DFT results

compound & space group & system & theory & remark & result & experimental value \\
\hline
Mg4NPCl2 & I-4m2 & - & PBEsol & - & calculated smallest direct gap 1.751 eV & - \\
C15 Laves phase BaPd2 & Fd-3m & - & PET-OMat-S (machine-learned potential) & - & longitudinal speed of sound in a polycrystal 3.462 km/s; transverse speed of sound in a polycrystal 1.725 km/s; elastic Debye temperature 204.6 K & - \\
NbMnO4 & P2/c & - & HSE06 & not the ground state & net magnetic moment 0.7 μB per atom & - \\
Cd3Zn2O5 & R-3m & -1% uniaxial strain along [0001] & PBE & - & mean transverse strain 0.329 % & - \\
Ga2TeS & R-3m & - & PET-OMat-S (machine-learned potential) & - & volume 22 Å³ per atom & - \\
CdZn3S3Se & Cm & - & Stillinger-Weber (force field) & - & bulk modulus 81 GPa & - \\
AlGa3In2As6 & P3m1 & +0.5% isotropic strain within the (0001) plane & PBEsol & - & lattice constant a 4.127 Å; lattice constant c 20.13 Å; density 5.121 g/cm³; mean distance to the nearest neighbour 2.483 Å; shortest distance from As to its first shell of neighbours 2.446 Å; longest distance from As to its first shell of neighbours 2.629 Å & - \\
CdCoO3 & C2/c & - & SevenNet-l3i5 (machine-learned potential) & without LO-TO splitting & highest zone-center phonon frequency 568 cm⁻¹ & - \\
GeSc2S2Te2 & R3m & - & rev-vdW-DF2 & - & volume 26 Å³ per atom & - \\
GeSe & - & two-dimensional crystal, ε_biax = +0.75% in plane & PW91 & - & calculated band gap 1.2 eV & - \\
AgCu2Al & Imm2 & - & PET-MAD-S 1.6 (machine-learned potential) & without LO-TO splitting & highest zone-center phonon frequency 295 cm⁻¹ & - \\
RuLaSrBaO6 & R3 & -4.5% isotropic strain within the (0001) plane & SevenNet-l3i5+D3(BJ) (machine-learned potential) & - & volume 15 Å³ per atom & - \\
InSbTe3 & - & two-dimensional crystal & HSE06 & doubtful: the step to a band edge, which was taken from another method's bands, may not hold here & calculated band gap 0.0 eV & - \\
CoAg & P-6m2 & at the lattice parameters of RhCo & PBEsol & - & mean distance to the nearest neighbour 2.560 Å; mean distance from the Ag site to its 12 nearest neighbours 2.590 Å & - \\
Cu5Gd & P6/mmm & -1% isotropic strain within the (0001) plane & PBEsol & - & volume 14 Å³ per atom & unstrained Cu5Gd (P6/mmm): volume 14.96 Å³/atom (diffraction) \\
Sn2NiPd & Pmc2_1 & - & PBE & - & density of states within about 0.2 eV of the Fermi level 0.273 states/eV per atom & - \\
Ca2ScNbO6 & I4/m & - & HSE06 & - & calculated smallest direct gap 4.741 eV & - \\
Hf3Nb4C3N4 & Cm & +1% uniaxial strain along [010], other dimensions held & PBEsol & - & density of states within about 0.4 eV of the Fermi level 0.335 states/eV per atom; energy relative to the unstrained cell 1.712 meV/atom; uniaxial stress, positive in tension 5.159 GPa & - \\
SnSi4Ge5 & I-4 & +1.6% axial strain along [001] at fixed cross-section & r2SCAN & - & hole mass (harmonic mean over directions) 0.134 m_e; energy relative to the unstrained cell 2.267 meV/atom; uniaxial stress, positive in tension 2.139 GPa & - \\
NiFe3O & Pm-3m & - & LDA & - & formation energy -0.3 eV per atom & - \\
Al2CdS4 & Fd-3m & at the lattice parameters of ZnAl2S4 & PBEsol & - & mean distance to the nearest neighbour 2.370 Å; mean distance from the Cd site to its 4 nearest neighbours 2.395 Å & - \\
cubic Ba2BiTaO6 & Fm-3m & +2% uniaxial strain along [111] & r2SCAN & - & calculated smallest direct gap 2.962 eV & Ba2BiTaO6 (R-3): band gap 3.2 eV (film, 40 nm, optical absorption) \\
CdCl2-type CoCl2 & R-3m & +0.8% uniaxial deformation along [11-20] & vdW-DF-cx & - & volume 19 Å³ per atom & unstrained CoCl2 (R-3m): volume 21.09 Å³/atom (diffraction) \\
Pb5Cd3O8 & Imm2 & - & vdW-DF-C09 & doubtful: it relaxed to a cell whose proportions differ from the given one's by over 8% & formation energy -1.1 eV per atom & - \\